DFT results

Within r2SCAN meta-GGA, AgAuGa₂Se₄ (silver gold gallium selenide) (I-4, no. 82) (ε_[100] = +0.75%, uniaxial) is found to have a V/N of 24.7 Å^3/atom.
Within r2SCAN meta-GGA, ordered Sr₀.₂₅Ca₀.₇₅Po (Pm-3m, no. 221) (+1.5% isotropic strain within the (110) plane) is found to have a V/N of 37.2 Å^3/atom.
Cu₂CoPbSe₄ (copper cobalt lead selenide) (I-42m, no. 121) was studied in DFT (PBEsol), where its V/N equals 22.4 Å^3/atom.
Within rev-vdW-DF2, TiMoNi₂Al₄ intermetallic (Pmm2, no. 25) is found to have a V/N of 13.9 Å^3/atom.
Within DFT (PBEsol), La2Fe2CoPtB4 (C222) (-0.75% uniaxial strain along [001]) is found to have a V/N of 13.6 Å^3/atom.
MoPtCo₆ intermetallic (P4/mmm, no. 123) was studied in OFR2, where its V/N equals 11.4 Å^3/atom.
Within WC, In₂TiF₆ (indium titanium fluoride) (C2/m, no. 12) is found to have a V/N of 17.2 Å^3/atom.
Within DFT (PBEsol), ordered Ge₀.₈₇₅Si₀.₁₂₅ (P-4m2, no. 115) is found to have a V/N of 22.4 Å^3/atom.
Rb₂TeSeS₄ (P1, no. 1) (ε_[001] = -1.2%, uniaxial) was studied in DFT (PBEsol), where its V/N equals 30.2 Å^3/atom.
Within DFT (PBEsol), Ge₄SPoTe₂ (Fmm2, no. 42) (+1.6% isotropic strain within the (001) plane) is found to have a V/N of 26.1 Å^3/atom.
Within MACE-MPA-0 (machine-learned potential), InBiSi₂O₇ (C2, no. 5) is found to have a V/N of 13.2 Å^3/atom.
antiperovskite Lu3AlC (Pm-3m) was studied in r2SCAN meta-GGA, where its V/N equals 21.1 Å^3/atom.
Within DFT (PBEsol), Ta₂Co₃NiSi₆ (tantalum cobalt nickel silicide) (R3m, no. 160) is found to have a V/N of 13.7 Å^3/atom.
Cr₂Cu₃Ge (chromium copper germanide) (P6₃/mmc, no. 194) was studied in SevenNet-0 (machine-learned potential) (remark: not the ground state), where its V/N equals 13.1 Å^3/atom.
As measured, TiC (Fm-3m) at ambient pressure has a volume of 10.13 Å³/atom (diffraction). TiC (titanium carbide) (P6₃/mmc, no. 194) (at 6 GPa) was studied in DFT (PBEsol), where its V/N equals 10.3 Å^3/atom.
Within r²SCAN-L, Mg₃PdGa₂Al₃ intermetallic (P-62m, no. 189) is found to have a V/N of 17.6 Å^3/atom.